Computed values

Task: estimate the RPBE result for marcasite-type RuAs2.
Answer: shear modulus (Hill average) 102.2 GPa, Young's modulus (Hill average) 247.3 GPa, Poisson's ratio (Hill average) 0.210, longitudinal speed of sound in a polycrystal 5.918 km/s and transverse speed of sound in a polycrystal 3.584 km/s

Q: What does EAM (force field) give for Fe5Pd in P-3m1?
A: The shear modulus (Hill average) is 40.51 GPa, the Young's modulus (Hill average) is 109.3 GPa, the elastic constant C11 is 204.3 GPa, the elastic constant C12 is 90.90 GPa, the elastic constant C13 is 67.82 GPa and the elastic constant C33 is 224.7 GPa.

Task: estimate the Stillinger-Weber (force field) result for ZnHg5Te6 in P31m.
Answer: shear modulus (Hill average) 15.33 GPa, Young's modulus (Hill average) 41.20 GPa, elastic constant C11 65.69 GPa, elastic constant C12 34.74 GPa, elastic constant C13 31.56 GPa and elastic constant C33 68.37 GPa

Task: estimate the MACE-MPA-0 (machine-learned potential) result for Fe3Cu3Sn2 in P-6m2.
Answer: shear modulus (Hill average) 39.29 GPa, Young's modulus (Hill average) 105.1 GPa, elastic constant C11 158.0 GPa, elastic constant C12 89.02 GPa, elastic constant C13 75.95 GPa and elastic constant C33 171.2 GPa

Task: estimate the EAM (force field) result for CoNiCu2 in P4mm, no. 99.
Answer: shear modulus (Hill average) 64.06 GPa, Young's modulus (Hill average) 166.3 GPa, elastic constant C11 251.9 GPa, elastic constant C12 53.37 GPa, elastic constant C13 111.7 GPa and elastic constant C33 177.6 GPa

Task: estimate the PET-MAD-S 1.6 (machine-learned potential) result for VSiC2 in P3m1, no. 156.
Answer: shear modulus (Hill average) 115.6 GPa, Young's modulus (Hill average) 293.9 GPa, elastic constant C11 386.3 GPa, elastic constant C12 118.7 GPa, elastic constant C13 126.8 GPa and elastic constant C33 408.7 GPa

Q: What does PBE+D3 give for AlBNAs in P-6m2?
A: The shear modulus (Hill average) is 42.88 GPa, the Young's modulus (Hill average) is 107.1 GPa, the elastic constant C11 is 375.9 GPa, the elastic constant C12 is 132.9 GPa and the elastic constant C13 is 3.59 GPa.

Task: estimate the r2SCAN+D3(BJ) result for wurtzite CdTe in P6_3mc, no. 186.
Answer: shear modulus (Hill average) 13.40 GPa, Young's modulus (Hill average) 36.34 GPa, elastic constant C11 60.92 GPa, elastic constant C12 35.51 GPa and elastic constant C13 28.74 GPa
When CdTe (F-43m) is measured, the shear modulus is 14.2 GPa. When CdTe (cubic, F-43m) is measured, the Young's modulus is 36.52 GPa.

Q: What does PBEsol give for Sc2O3 in R-3, no. 148?
A: The shear modulus (Hill average) is 84.08 GPa, the Young's modulus (Hill average) is 212.6 GPa, the elastic constant C11 is 325.2 GPa, the elastic constant C12 is 124.7 GPa and the elastic constant C13 is 74.42 GPa.
Experimentally, Sc2O3 (Ia-3) has a Young's modulus of 221 GPa. Experimentally, Sc2O3 (cubic, Ia-3) has a shear modulus of 90 GPa (293 K).

Task: estimate the EAM (force field) result for TiW6 in Fmmm, no. 69.
Answer: shear modulus (Hill average) 128.3 GPa and Young's modulus (Hill average) 330.7 GPa

Q: What does rigid-ion Morse (force field) give for Ca2ZrSnO6 in Pmm2, no. 25?
A: The shear modulus (Hill average) is 75.27 GPa, the Young's modulus (Hill average) is 193.4 GPa, the Poisson's ratio (Hill average) is 0.285, the longitudinal speed of sound in a polycrystal is 7.297 km/s, the transverse speed of sound in a polycrystal is 4.003 km/s and the elastic Debye temperature is 556.0 K.

Q: What does PET-OMAD-S (machine-learned potential) give for HfTaSi4 in F222, no. 22?
A: The shear modulus (Hill average) is 110.9 GPa, the Young's modulus (Hill average) is 268.9 GPa, the Poisson's ratio (Hill average) is 0.213, the longitudinal speed of sound in a polycrystal is 5.910 km/s, the transverse speed of sound in a polycrystal is 3.569 km/s and the elastic Debye temperature is 476.3 K.

Q: What does PET-OMat-S (machine-learned potential) give for TaVC2 in P3m1, no. 156?
A: The shear modulus (Hill average) is 59.17 GPa, the Young's modulus (Hill average) is 161.4 GPa, the elastic constant C11 is 293.4 GPa, the elastic constant C12 is 206.1 GPa, the elastic constant C13 is 138.5 GPa and the elastic constant C33 is 249.1 GPa.

Q: What does SevenNet-l3i5 (machine-learned potential) give for HfSiC2 in P-4m2, no. 115 (remark: doubtful: it relaxed to a cell whose proportions differ from the given one's by over 8%)?
A: The shear modulus (Hill average) is 38.94 GPa, the Young's modulus (Hill average) is 107.3 GPa, the elastic constant C11 is 303.1 GPa, the elastic constant C12 is 106.8 GPa, the elastic constant C13 is 127.6 GPa and the elastic constant C33 is 130.7 GPa.

Q: What does MACE-MPA-0 (machine-learned potential) give for wurtzite SiGe in P63mc?
A: The shear modulus (Hill average) is 46.44 GPa, the Young's modulus (Hill average) is 116.0 GPa and the energy relative to the Pmm2 structure is 8.02 meV/atom.

Task: estimate the PET-MAD-S 1.6 (machine-learned potential) result for Hf3Zr5Si8 in Pm, no. 6.
Answer: shear modulus (Hill average) 89.58 GPa and Young's modulus (Hill average) 219.2 GPa